DFT results

monoclinic iron(II) oxide (C2/c) (pH: 7) was studied in a Pourbaix diagram (r2SCAN+U, with tabulated energies of ions and oxides), where its driving force to decompose in water at pH 7 and 1.23 V equals 0.62 eV per atom, its share of its atoms other than O and H that dissolve or leave as gas at pH 7 and 1.23 V equals 0.00 % and its volume of the solids with oxygen that it turns into at pH 7 and 1.23 V, over its own equals 1.2.

Within r2SCAN meta-GGA, trigonal sodium hexafluoroiridate(IV) (P$\bar{3}$1m) is found to have a bulk modulus of 49 GPa.